First-principles data

With PBEsol, we obtain for B2Li3O6Sc (space group #2) a ΔEf of -2.63 eV per atom.
Calculations on hafnium zirconate (space group #115) with PBEsol yield a ΔEf of -3.51 eV per atom.
Experiment gives Y2O3 (Ia-3) a formation enthalpy of -1905 kJ/mol (cubic, thermochemical tables). Calculations on cubic Y2O3 (space group Ia-3) with r2SCAN yield a ΔEf of -3.87 eV per atom.
Calculations on NaCl-type zirconium monoarsenide with r2SCAN yield a ΔEf of -1.27 eV per atom.
With r2SCAN, we obtain for VO2F (space group Pc) a ΔEf of -2.64 eV per atom.
With r2SCAN, we obtain for Be26ThU (space group #209) a ΔEf of -0.14 eV per atom.
Calculations on BaH3Ni (space group #221) with r2SCAN yield a ΔEf of -0.36 eV per atom.
Calculations on Pb4ZnO5 (space group I-4) with r2SCAN yield a ΔEf of -1.10 eV per atom.
With r2SCAN, we obtain for LiS2Sb (space group #11) a ΔEf of -0.74 eV per atom.
With r2SCAN, we obtain for rubidium calcium trifluoride (space group #140) a ΔEf of -3.72 eV per atom.
With HSE06, we obtain for BKN2Zn (space group #123) a ΔEf of -0.31 eV per atom.
Calculations on CaH2La3 (space group #160) with r2SCAN yield a ΔEf of -0.30 eV per atom.